{"compound": "ordered K2S0.5Se0.5", "space_group": "R-3m", "method": "r2SCAN meta-GGA", "atomic volume [A^3/atom]": 36}
{"compound": "Au2CrO2", "space_group": "P-3m1", "system": "+0.5% biaxial strain in the (0001) plane", "method": "r2SCAN meta-GGA", "atomic volume [A^3/atom]": 13}
{"compound": "ordered Mg0.5Hg0.5Se", "space_group": "P3m1", "method": "SevenNet-l3i5 (machine-learned potential)", "atomic volume [A^3/atom]": 29}
{"compound": "La6Ge2SeS3", "space_group": "C2", "method": "r2SCAN meta-GGA", "atomic volume [A^3/atom]": 28}
{"compound": "ordered Na0.5Li0.5AuF4", "space_group": "C2/m", "method": "SevenNet-l3i5 (machine-learned potential)", "atomic volume [A^3/atom]": 15}
{"compound": "NbRu", "space_group": "P4/nmm", "method": "SOGGA11", "atomic volume [A^3/atom]": 16, "observed": "NbRu (P4/mmm): volume 15.88 Å³/atom (diffraction)"}
{"compound": "In4N2PAs", "space_group": "I-4", "method": "optB88-vdW", "atomic volume [A^3/atom]": 21}
{"compound": "ordered In0.5Ga0.5As", "space_group": "P3m1", "method": "PET-OMAD-S (machine-learned potential)", "atomic volume [A^3/atom]": 25}